## V<sub>2</sub>Al<sub>5</sub> in P4/mbm, #127
rev-vdW-DF2 results
density of states N(E) averaged over approximately E<sub>F</sub> ± 0.4 eV: 0.583 states/eV per atom

## Ru<sub>3</sub>IrCo<sub>3</sub> in P3m1, #156
DFT (PBE) results
density of states N(E) averaged over approximately E<sub>F</sub> ± 0.4 eV: 1.118 states/eV per atom
DOS spin polarization near E<sub>F</sub>: -13.49 %
maximum site-projected spin moment: 1.728 μ_B

## PdSe in P42/m, -1.5% biaxial strain in the (001) plane
DFT (PBE) results
density of states N(E) averaged over approximately E<sub>F</sub> ± 0.4 eV: 0.253 states/eV per atom
ΔE vs. the undeformed cell: 3.948 meV atom⁻¹
mean in-plane stress (negative in compression): -1.999 GPa

## W2Nb2S3Se5 in Pm
GFN1-xTB (tight binding) results
density of states N(E) averaged over approximately E<sub>F</sub> ± 0.4 eV: 0.518 states/eV per atom

## NaLaPd<sub>10</sub> in P6/mmm, #191
SCAN results
density of states N(E) averaged over approximately E<sub>F</sub> ± 0.4 eV: 0.786 states/eV per atom

## Nb<sub>2</sub>CN in C2/m, #12, biaxial ε<sub>∥</sub> = -4.5%, (001) plane
DFT (PBEsol) results
density of states N(E) averaged over approximately E<sub>F</sub> ± 0.4 eV: 0.396 states/eV per atom

## CdGeAs<sub>2</sub> in Amm2, #38
revPBE results
density of states N(E) averaged over approximately E<sub>F</sub> ± 0.4 eV: 0.272 states/eV per atom

## HfGe<sub>2</sub>WO<sub>8</sub> in Cmm2, #35
DFT (PBEsol) results
density of states N(E) averaged over approximately E<sub>F</sub> ± 0.4 eV: 0.232 states/eV per atom

## TiNbCN in Cm, +1.5% biaxial strain in the (001) plane, other dimensions held
DFT (r2SCAN) results
density of states N(E) averaged over approximately E<sub>F</sub> ± 0.4 eV: 0.345 states/eV per atom
ΔE vs. the undeformed cell: 9.430 meV atom⁻¹
mean in-plane stress (negative in compression): 9.653 GPa

## As<sub>2</sub>PCl in P3m1, #156, using the As<sub>2</sub>PBr cell parameters
PBE+D3(BJ) results
density of states N(E) averaged over approximately E<sub>F</sub> ± 0.4 eV: 0.378 states/eV per atom

## Ta<sub>5</sub>NbV<sub>2</sub>C<sub>8</sub> in P2/m, #10, +1.5% [100] uniaxial strain
DFT (PBE) results
density of states N(E) averaged over approximately E<sub>F</sub> ± 0.4 eV: 0.398 states/eV per atom
ΔE vs. the undeformed cell: 3.724 meV atom⁻¹
tension-positive uniaxial stress: 7.406 GPa

## Ti2IrNiSi2 in P21/m
DFT (PBE) results
density of states N(E) averaged over approximately E<sub>F</sub> ± 0.4 eV: 0.674 states/eV per atom
G<sub>VRH</sub>: 97.81 GPa
VRH-averaged elastic modulus E: 250.2 GPa

## ZrNb<sub>5</sub>N<sub>6</sub> in R32, #155, biaxially strained by +4.5% in the (10-10) plane, cell otherwise fixed
optB88-vdW results
remark: doubtful: the average over energy may be far from the value at the Fermi level itself, and can even change the other way
density of states N(E) averaged over approximately E<sub>F</sub> ± 0.4 eV: 0.313 states/eV per atom

## Ti<sub>2</sub>Mo<sub>2</sub>SeTe<sub>7</sub> in P3m1, #156, biaxial ε<sub>∥</sub> = -0.8%, (0001) plane
rev-vdW-DF2 results
density of states N(E) averaged over approximately E<sub>F</sub> ± 0.4 eV: 0.490 states/eV per atom
ΔE vs. the undeformed cell: 1.258 meV atom⁻¹
mean in-plane stress (negative in compression): -0.924 GPa

## Pt4S3Se5 in P3m1, +1.5% shear strain between [0001] and [1-100]
optB88-vdW results
density of states N(E) averaged over approximately E<sub>F</sub> ± 0.4 eV: 0.180 states/eV per atom
ΔE vs. the undeformed cell: 0.335 meV atom⁻¹
τ: 0.338 GPa

## RuCo<sub>2</sub>IrSi<sub>8</sub> in R3m, #160
WC results
density of states N(E) averaged over approximately E<sub>F</sub> ± 0.4 eV: 0.378 states/eV per atom

## WTiMo2S8 in Pm
r2SCAN+rVV10 results
density of states N(E) averaged over approximately E<sub>F</sub> ± 0.4 eV: 0.381 states/eV per atom

## WMo2ReS8 in P3m1, +3% shear strain between [1-100] and [11-20]
GFN1-xTB (tight binding) results
density of states N(E) averaged over approximately E<sub>F</sub> ± 0.4 eV: 0.285 states/eV per atom

## W<sub>2</sub>GeSi<sub>3</sub> in C2/m, #12, ε = +1.5% along [100], all other strain components zero
DFT (PBEsol) results
density of states N(E) averaged over approximately E<sub>F</sub> ± 0.4 eV: 0.176 states/eV per atom
ΔE vs. the undeformed cell: 4.693 meV atom⁻¹
tension-positive uniaxial stress: 7.110 GPa

## Nb<sub>8</sub>CN<sub>7</sub> in C2/m, #12
LDA (VWN) results
density of states N(E) averaged over approximately E<sub>F</sub> ± 0.4 eV: 0.282 states/eV per atom

## Fe<sub>3</sub>Co<sub>4</sub>Ni<sub>5</sub> in Pmm2, #25
DFT (PBE) results
density of states N(E) averaged over approximately E<sub>F</sub> ± 0.4 eV: 0.856 states/eV per atom
DOS spin polarization near E<sub>F</sub>: -44.41 %
maximum site-projected spin moment: 2.744 μ_B

## Pt8GeSi3 in P2/m
rSCAN results
density of states N(E) averaged over approximately E<sub>F</sub> ± 0.4 eV: 0.245 states/eV per atom

## NbMoPt<sub>4</sub>Si<sub>6</sub> in Pm, #6, -1.5% [010] uniaxial strain
LAK results
density of states N(E) averaged over approximately E<sub>F</sub> ± 0.4 eV: 0.222 states/eV per atom
ΔE vs. the undeformed cell: 2.260 meV atom⁻¹
tension-positive uniaxial stress: -3.058 GPa

## WS<sub>2</sub> in P2<sub>1</sub>/c, #14, -3% [001] uniaxial strain
AM05 results
density of states N(E) averaged over approximately E<sub>F</sub> ± 0.4 eV: 0.235 states/eV per atom
ΔE vs. the undeformed cell: 9.243 meV atom⁻¹
tension-positive uniaxial stress: -6.416 GPa

## Si<sub>3</sub>C<sub>2</sub>Ge in P3m1, #156, at 0.5 gigapascals
rev-vdW-DF2 results
density of states N(E) averaged over approximately E<sub>F</sub> ± 0.4 eV: 0.242 states/eV per atom

## Ag<sub>4</sub>In<sub>7</sub>Sn in P-43m, #215
DFT (PBE) results
density of states N(E) averaged over approximately E<sub>F</sub> ± 0.4 eV: 0.397 states/eV per atom

## NbW<sub>2</sub>MoS<sub>5</sub>Te<sub>3</sub> in Pm, #6
DFT-LDA results
density of states N(E) averaged over approximately E<sub>F</sub> ± 0.4 eV: 0.388 states/eV per atom

## Ge<sub>4</sub>WZrO<sub>8</sub> in P2/m, #10
LAK results
remark: doubtful
density of states N(E) averaged over approximately E<sub>F</sub> ± 0.4 eV: 0.230 states/eV per atom

## EuOs<sub>4</sub>Sb<sub>12</sub> in Im-3, #204, +3% [111] uniaxial strain
DFT (PBE) results
remark: doubtful
density of states N(E) averaged over approximately E<sub>F</sub> ± 0.4 eV: 0.568 states/eV per atom
DOS spin polarization near E<sub>F</sub>: 27.92 %

## HfFe6Ge6-type LuMn<sub>6</sub>Sn<sub>6</sub>
DFT (PBE) results
density of states N(E) averaged over approximately E<sub>F</sub> ± 0.4 eV: 0.571 states/eV per atom
DOS spin polarization near E<sub>F</sub>: -17.12 %
maximum site-projected spin moment: 2.330 μ_B
measured: ordered moment 2.15 μB (for Mn, roughly, at 2 K, by neutron diffraction)

## YbC<sub>6</sub> in P6<sub>3</sub>/mmc, #194, biaxial ε<sub>∥</sub> = -1.5%, (0001) plane
DFT (PBEsol) results
density of states N(E) averaged over approximately E<sub>F</sub> ± 0.4 eV: 0.334 states/eV per atom
ΔE vs. the undeformed cell: 11.96 meV atom⁻¹
mean in-plane stress (negative in compression): -12.82 GPa

## HfMn<sub>3</sub>Fe<sub>3</sub>Ge<sub>6</sub> in P2, #3, +1% [100] uniaxial strain
DFT (PBEsol) results
density of states N(E) averaged over approximately E<sub>F</sub> ± 0.4 eV: 0.699 states/eV per atom
DOS spin polarization near E<sub>F</sub>: -26.16 %
maximum site-projected spin moment: 1.872 μ_B
ΔE vs. the undeformed cell: 1.115 meV atom⁻¹
tension-positive uniaxial stress: 2.672 GPa